Calculated properties

| Formula | Symmetry | System | Functional | Remark | Computed band gap [eV] | lab value |
|---|---|---|---|---|---|---|
| Al2AsP | #115 | 4/4 SL | HSE06@PBE | - | 2.01 | - |
| bcc elemental tantalum | - | at 3 GPa | revPBE | - | 0.00 | Ta (Im-3m) at ambient pressure: band gap 0 eV (a metal, no gap) |
| Na2ClF | #123 | - | DFT (PBEsol) | - | 5.17 | - |
| BAlN2 | #115 | - | HSE06 hybrid DFT | - | 4.40 | - |
| TiMoN2 | #187 | - | DFT (PBEsol) | - | 0.00 | - |
| LaAuGe | P63mc | +0.8% uniaxial strain along [0001] | revPBE | - | 0.00 | - |
| B1 calcium monoselenide | - | at 1 GPa | HSE06 hybrid DFT | - | 2.88 | CaSe (Fm-3m) at ambient pressure: band gap 3.85 eV |
| ZnBeSe2 | #160 | (0001) biaxial strain, ε = +0.5% | PBE0@PBE | - | 4.12 | - |
| HfSiC2 | #115 | (001) biaxial strain, ε = +2% | HSE06 hybrid DFT | doubtful: the step to a band edge, which was taken from another method's bands, may not hold here | 0.62 | - |
| ZnBeS2 | #156 | - | MS2 | - | 3.51 | - |
| vacancy-ordered double perovskite rubidium hexachlorostannate(IV) | - | at 1 GPa | GW (G₀W₀@PBE) | - | 4.91 | Rb2SnCl6 (Fm-3m) at ambient pressure: optical gap 4.42 eV (powder, diffuse reflectance) |
| cubic dirubidium sulfide | - | - | HSE06@PBE | - | 2.91 | - |
| rock-salt CsBr | Fm-3m | - | GW (G₀W₀@PBE) | - | 6.98 | CsBr (Pm-3m): band gap 7.3 eV |
| thallium bismuth disulfide | #166 | - | HSE06 hybrid DFT | - | 0.67 | band gap 0.4 eV |
| AlGaN2 | #156 | (11-20) biaxial strain, ε = +1% | HSE06@PBE | - | 3.99 | - |
| VTiC2 | #123 | - | DFT-LDA | - | 0.00 | - |